Calculated properties

| Crystal | Symmetry | System | Theory | Remark | Result | lab value |
|---|---|---|---|---|---|---|
| MgZnAl₄O₈ | F4̄3m, #216 | neutral oxygen vacancy (VO) (next to 3 Al and 1 Zn), 28 atoms per supercell | PBE0@PBE | - | theoretical largest spacing between adjacent energy levels near the Fermi level 4.395 eV; theoretical E_gap (HOMO-LUMO) 4.395 eV | - |
| Si2CGe | R3m | (11-20) surface, 8.4 Å film | DFT-PBEsol | doubtful | density of states within about 0.2 eV of the Fermi energy 0.295 states/eV per atom | - |
| Ta₃Ge₅Si | C2, #5 | - | DFT-PBEsol | - | density of states within about 0.2 eV of the Fermi energy 0.388 states/eV per atom | - |
| HfNF(110) slab | F4̄3m, #216 | 16.3 Å slab | HSE06@PBE | - | electron affinity 1.4 eV | - |
| CdZnSe2 | R3m | neutral Se vacancy (next to 3 Cd and 1 Zn), under +2% of biaxial strain in the (0001) plane ({111} on the underlying cubic axes), 28-atom cell | DFT-PBEsol | - | theoretical largest spacing between adjacent energy levels near the Fermi level 1.280 eV; theoretical E_gap (HOMO-LUMO) 1.280 eV | undoped CdZnSe2 (alloy, F-43m): band gap = 2.1 eV (experimental value quoted from Adachi's 2009 compilation) |
| sodium iron arsenide (NaFeAs) | P4/nmm, #129 | neutral sodium vacancy (VNa), 24-atom simulation cell, with respect to the elemental phases | PET-OMat-S (machine-learned potential) | - | defect formation enthalpy ΔHf 0.6 eV | - |
| Ag2CuSn | Pmn21 | (100) surface, 6.9 Å film | DFT-r2SCAN | - | workfunction 4.5 eV | - |
| Co₂PtNi₂ | R3m, #160 | - | DFT-PBEsol | - | unit-cell parameter a 2.568 angstrom; c 30.55 angstrom; density 12.28 g/cc; mean nearest-neighbour distance 2.458 angstrom; minimum interatomic distance 2.415 angstrom | - |
| strontium monoselenide (SrSe) | I4/mmm, #139 | neutral hydrogen in an interstitial position (Hᵢ), 32-atom supercell at +3% equibiaxial strain parallel to (001), Sr-rich growth conditions | SevenNet-l3i5 (machine-learned potential) | - | defect formation enthalpy ΔHf 1.0 eV | - |
| CaMgC₂N₄ | C2/m, #12 | - | DFT-PBEsol | - | minimum interatomic distance 1.232 angstrom | - |
| InSc₂N₃(010) slab | Immm, #71 | 9.1 Å slab | WC | doubtful: it includes the strain energy of another functional's geometry | E_surf 1.1 J m⁻² | - |
| ZrTiSe₄ | P2/m, #10 | atomically thin sheet, 1-layer-thick film | PBE+D3(BJ) | - | heat of formation -1.1 eV atom⁻¹ | - |
| Bi₂Sb₄Se₉ | - | atomically thin sheet | DFT-PBEsol | - | heat of formation -0.3 eV atom⁻¹ | - |
| Ge₃Si₃N₈ | C2, #5 | aluminum substitutional on silicon (AlSi) (site 2 of 2), on 1 of 6 sublattice sites | MACE-MPA-0 (machine-learned potential) | - | substitution energy 0.2 eV | - |
| SbNiO3 | R3 | neutral Sb vacancy (site 1 of 2), 40-atom cell, from the pure elements | DFT-r2SCAN | doubtful | defect formation enthalpy ΔHf 1.6 eV | - |
| hcp hafnium metal(112̄0) slab | P6₃/mmc, #194 | 8.0 Å slab | PET-OMat-S (machine-learned potential) | - | E_surf 1.8 J m⁻² | - |
| gray arsenic(112̄0) slab | - | 17.1 Å slab | DFT-PBE | - | E_surf 0.7 J m⁻² | - |
| Au₃Mg₂ | P3̄m1, #164 | lead substitutional on magnesium (PbMg), 16.7% Pb-doped | PBEsol+D3(BJ) | - | density of states within about 0.4 eV of the Fermi energy 0.314 states/eV per atom | - |
| InGaPAs | Cm, #8 | hafnium substitutional on indium (HfIn) (next to 3 As and 1 P), 12.5% Hf-doped | DFT-PBEsol | - | unit-cell parameter a 13.43 angstrom; lattice parameter b 4.050 angstrom; c 7.133 angstrom; average distance from the dopant site to its 4 nearest neighbors 2.556 angstrom; change in cell volume per atom 0.177 % | - |
| WMo₃N₂ | Imm2, #44 | - | DFT-PBEsol | - | density of states within about 0.2 eV of the Fermi energy 0.541 states/eV per atom | - |
| In₃GaN₄(010) slab | Cm, #8 | 5.2 Å slab | HSEsol | - | theoretical bandgap 1.4 eV | - |
| Ga₃As₂Sb(100) slab | C2, #5 | 18.5 Å slab | HSE06@PBE | - | ionisation energy 5.0 eV | - |
| Cu2WS2Se2 | Fmm2 | sheet, 2 layers | LDA+U | - | theoretical bandgap 1.3 eV | - |
| ZrGeSi(110) slab | F222, #22 | 6.6 Å slab | DFT-r2SCAN | doubtful: it includes the strain energy of another functional's geometry | E_surf 1.9 J m⁻² | - |